Computed values

compound  space group  case  theory  remark  result  measured
W2MoSi6 (tungsten molybdenum silicide)  C222  under uniaxial strain of +1.6% in the [100] direction  PET-OMAD-S (machine-learned potential)  -  E(ε) − E(0) 3.510 meV atom⁻¹; longitudinal stress in uniaxial tension (+) or compression (−) 5.219 GPa  -
AgMoP2Se6  C2  -  r2SCAN+rVV10  -  V/N 23.9 Å3/atom  -
FePtPd intermetallic  Imm2  -  GGA-PBE  -  D_calc 13.59 g/cm^3; average distance from each atom to its closest neighbor 2.695 Å; lattice constant a 2.752 Å; b lattice parameter 3.764 Å; lattice parameter c 8.430 Å; average of the 12 shortest interatomic distances from the Pd site 2.748 Å  -
Nb2AlC MAX phase  P63/mmc  -  GGA-PBE  -  E_f -0.60 eV/atom  -
InAl2GaAs3Sb  P1  -  vdW-DF-cx  -  hole effective mass (harmonic mean over directions) 0.120 m0  -
LiMo3S6 (lithium molybdenum sulfide)  P-3m1  -  PBE+D3(BJ)  -  lattice constant a 3.202 Å; lattice parameter c 17.88 Å; D_calc 5.097 g/cm^3; average distance from each atom to its closest neighbor 2.425 Å; shortest Mo–X distance (X in the first shell) 2.410 Å; maximum first-shell Mo–neighbour separation r_max 2.452 Å  -
GaB5As6  Pmm2  -  r²SCAN  -  V/N 15.0 Å3/atom  -
YSc2In2N5 (yttrium scandium indium nitride)  Imm2  -  GGA-PBEsol  -  lattice constant a 3.279 Å; b lattice parameter 4.648 Å; lattice parameter c 16.21 Å; D_calc 6.434 g/cm^3; average distance from each atom to its closest neighbor 2.267 Å; shortest In–X distance (X in the first shell) 2.295 Å  -
S  P3221  -  PET-OMat-S+D3(BJ) (machine-learned potential)  -  V/N 23.0 Å3/atom  S (Fddd): volume = 25.76 Å³/atom (298 K, diffraction)
Mg3ZnO4 (magnesium zinc oxide)  P4/mmm  -  rigid-ion Morse (force field)  -  isotropic shear modulus μ (Hill approximation) 103.5 GPa; Young's modulus E in the Hill approximation 258.8 GPa; structural energy difference relative to the R-3m form 1.00 meV atom⁻¹; Poisson's ratio (Voigt–Reuss–Hill average) 0.251; polycrystalline P-wave velocity 8.347 km/s; vt (polycrystal) 4.816 km/s  -
InSc3N4 (indium scandium nitride)  C2/m  -  GGA-PBE  -  hole effective mass (harmonic mean over directions) 0.580 m0  -
TaWSi4 (tantalum tungsten silicide)  Cmmm  under uniaxial strain of -1.5% in the [001] direction  GGA-PBEsol  -  lowest zone-centre optic mode frequency (negative when imaginary) 143.4 cm⁻¹  -
PbClI  F-43m  -  HSE06@PBE  -  computed bandgap 3.18 eV  -
ZnTe (zinc telluride)  F-43m  -1.5% (001) biaxial strain  LAK  -  computed min. direct gap 1.784 eV  unstrained ZnTe (F-43m): band gap = 2.26 eV (298 K)
BaSrFeBiO6  F-43m  -  GGA-PBEsol  not the ground state; doubtful  density of electronic states g(E) within roughly 0.2 eV on either side of the Fermi level 0.170 states/eV per atom; DOS spin polarization near EF -79.52 %  -
CaMn4O8  R-3m  -0.5% biaxial strain in the (0001) plane  GGA-PBEsol  -  V/N 11.6 Å3/atom  -
Ag2TiWS6 (silver titanium tungsten sulfide)  R3  -  GGA-PBE  -  electron band mass 0.61 m0  -
alpha-quartz SiO2  -  under uniaxial strain of +2% in the [11-20] direction  GGA-PBEsol  -  E(ε) − E(0) 0.759 meV atom⁻¹; longitudinal stress in uniaxial tension (+) or compression (−) 1.340 GPa  -
CuGaSiO4  I212121  at a pressure of 3 GPa  GGA-PBEsol  -  V/N 11.0 Å3/atom  -
MoSSe  P63mc  -  PBE+D3(BJ)  -  hole effective mass (harmonic mean over directions) 0.792 m0  -
Se5Te  C2  +1.5% (010) biaxial strain  PBE+D3(BJ)  -  V/N 26.1 Å3/atom  -
Pb2ZrTiO6  Amm2  +3% biaxial strain in the (001) plane  MACE-MPA-0 (machine-learned potential)  -  V/N 14.9 Å3/atom  -
PbGeSi2O8  P3m1  -  PBE0  -  computed bandgap 3.35 eV  -
HfZrO4 (hafnium zirconium oxide)  Pc  at a pressure of 16 GPa  r²SCAN  -  lattice constant a 4.936 Å; b lattice parameter 5.182 Å; lattice parameter c 4.985 Å; D_calc 8.751 g/cm^3; average distance from each atom to its closest neighbor 2.029 Å; shortest O–X distance (X in the first shell) 1.997 Å  -